{"formula": "Ga3PAsSb", "sg": "P3m1", "case": "Se substituting for Sb, 1 in 4", "xc": "GGA-PBEsol", "lattice constant a [Å]": 4.061, "unit-cell edge length c [Å]": 9.906, "average nearest-neighbor distance at the 4-coordinate dopant site [Å]": 2.563, "atomic volume change ΔΩ/Ω0 [%]": -0.564}
{"formula": "Li₂Se", "sg": "Immm", "case": "lithium-site zinc, under +0.5% of biaxial strain in the (110) plane, 6.25% Zn", "xc": "WC", "remark": "doubtful", "total spin moment ms of the cell [Bohr magnetons]": 0.013, "largest atomic spin magnetic moment [Bohr magnetons]": 0.003}
{"formula": "wurtzite AgBr", "case": "bromine-site chlorine, 1 in 24", "xc": "r²SCAN", "lattice constant a [Å]": 4.439, "unit-cell edge length c [Å]": 7.100, "average nearest-neighbor distance at the 4-coordinate dopant site [Å]": 2.602, "atomic volume change ΔΩ/Ω0 [%]": -0.554}
{"formula": "B1 YN", "xc": "GGA-PBEsol", "calculated electronic gap between occupied and empty levels [eV]": 0.141}
{"formula": "HfReSi", "sg": "P31m", "case": "neutral vacancy on the hafnium sublattice, 27-atom cell, from the pure elements", "xc": "GGA-PBEsol", "formation energy E_f [eV]": 5.4}
{"formula": "SnSiO4", "sg": "Cmmm", "xc": "GGA-PBE", "E_form [eV per atom]": -2.0}
{"formula": "(110) Nb₂WCrN₂ surface", "sg": "P4mm", "case": "8.7 Å film", "xc": "optB88-vdW", "remark": "doubtful: it includes the strain energy of another functional's geometry", "specific surface energy [J m⁻²]": 2.5}
{"formula": "VPtS₄", "sg": "P3̄m1", "xc": "HSE", "largest atomic spin magnetic moment [Bohr magnetons]": 1.276}
{"formula": "2-MnP₄", "case": "manganese-site iron, 16.7% Fe", "xc": "LDA", "total spin moment ms of the cell [Bohr magnetons]": 1, "largest atomic spin magnetic moment [Bohr magnetons]": 0.600}
{"formula": "(010) ordered Ge₀.₂₅Si₀.₇₅O₂ surface", "sg": "Immm", "case": "9.0 Å film", "xc": "LDA", "calculated VBM–CBM gap [eV]": 3.0}
{"formula": "(010) ordered TaAs₀.₅P₀.₅ surface", "sg": "Imm2", "case": "5.1 Å film", "xc": "GGA-PBEsol", "remark": "doubtful: it includes the strain energy of another functional's geometry", "specific surface energy [J m⁻²]": 2.8}
{"formula": "BN", "sg": "Fmm2", "xc": "LDA (VWN)", "calculated VBM–CBM gap [eV]": 3.2, "expt.": "BN (hexagonal, P63/mmc): band gap = 5.8 eV (direct)"}
{"formula": "(100) SrBr₂ surface", "sg": "Pnma", "case": "17.3 Å film", "xc": "HSE06@PBE", "calculated VBM–CBM gap [eV]": 5.5}
{"formula": "(100) KH₂N surface", "sg": "P4₂/ncm", "case": "12.4 Å film", "xc": "PET-OMat-S+D3(BJ) (machine-learned potential)", "specific surface energy [J m⁻²]": 0.2}
{"formula": "(001) fcc Au surface", "case": "4.1 Å film", "xc": "rSCAN", "work function φ [eV]": 5.4, "expt.": "work function = 5.47 eV (fcc, single crystal, (001) face)"}
{"formula": "(010) SnPb₂SiCGe₃ surface", "sg": "Amm2", "case": "20.7 Å film", "xc": "GGA-PBE", "calculated VBM–CBM gap [eV]": 0.0}
{"formula": "In₂B₃N₅", "sg": "Imm2", "xc": "PET-OMAD-S (machine-learned potential)", "cell volume per atom [Å³ per atom]": 9}
{"formula": "delafossite CuInO₂", "xc": "GGA-PBE", "lattice constant a [Å]": 3.360, "unit-cell edge length c [Å]": 17.47, "ρ_calc [g/cm³]": 6.138, "mean nearest-neighbour distance [Å]": 1.938, "shortest interatomic distance [Å]": 1.846, "expt.": "a = 3.292, c = 17.388 Å (delafossite)"}
{"formula": "(001) TaNb₂CN₂ surface", "sg": "Immm", "case": "14.2 Å film", "xc": "PET-MAD-S 1.6 (machine-learned potential)", "specific surface energy [J m⁻²]": 1.8}
{"formula": "(101) SrNi₂Ge₂ surface", "sg": "I4/mmm", "case": "11.5 Å film", "xc": "GGA-PBEsol", "density of states within about 0.2 eV of the Fermi energy [states/eV per atom]": 0.663}
{"formula": "(112̄0) PbAs₂O₆ surface", "sg": "P3̄1m", "case": "7.5 Å film", "xc": "GGA-PBEsol", "calculated VBM–CBM gap [eV]": 2.8}
{"formula": "SrCo₂As₂", "sg": "I4/mmm", "xc": "GGA-PBEsol", "cell volume per atom [Å³ per atom]": 18}
{"formula": "GaInAsBi", "sg": "R3m", "xc": "PET-MAD-S 1.6 (machine-learned potential)", "E_form [eV per atom]": -0.2}
{"formula": "ordered CuGa₀.₅Al₀.₅Se₂", "sg": "I4̄", "case": "neutral vacancy on the gallium sublattice, 40-atom cell, from the pure elements", "xc": "LDA", "remark": "doubtful: it includes the strain energy of another functional's geometry", "formation energy E_f [eV]": 2.8}
{"formula": "(101̄1) In surface", "sg": "R3̄m", "case": "8.6 Å film", "xc": "r²SCAN", "density of states within about 0.2 eV of the Fermi energy [states/eV per atom]": 0.431}
{"formula": "In₃As₂Sb", "sg": "I4̄m2", "case": "antimony-site selenium, 1 in 5", "xc": "r²SCAN", "lattice constant a [Å]": 4.412, "unit-cell edge length c [Å]": 18.87, "average nearest-neighbor distance at the 4-coordinate dopant site [Å]": 2.767, "atomic volume change ΔΩ/Ω0 [%]": -0.440}
{"formula": "Si₂GeN₄", "sg": "P2₁/m", "xc": "GGA-PBEsol", "mean bond length at the Si site for 4-fold coordination [Å]": 1.744}
{"formula": "(001) alpha-Sr₂VO₄ surface", "case": "12.6 Å film", "xc": "r²SCAN", "calculated VBM–CBM gap [eV]": 0.0, "expt.": "Sr2VO4 (I4/mmm): band gap = 0.2 eV (film, optical conductivity)"}
{"formula": "RbTiPBr₂", "sg": "P6̄m2", "case": "neutral copper in an interstitial position, 35-atom cell", "xc": "GGA-PBEsol", "largest displacement magnitude among host-lattice atoms [Å]": 0.238}
{"formula": "(100) HfZrN surface", "sg": "Pmn2₁", "case": "6.6 Å film", "xc": "GGA-PBE", "work function φ [eV]": 3.1}
{"formula": "(110) Fe₂CoNi surface", "sg": "P4/mmm", "case": "4.1 Å film", "xc": "GGA-PBE", "work function φ [eV]": 4.7}
{"formula": "hcp Cu", "xc": "optB88-vdW", "cell volume per atom [Å³ per atom]": 12, "expt.": "Cu (Fm-3m): volume = 11.83 Å³/atom (diffraction)"}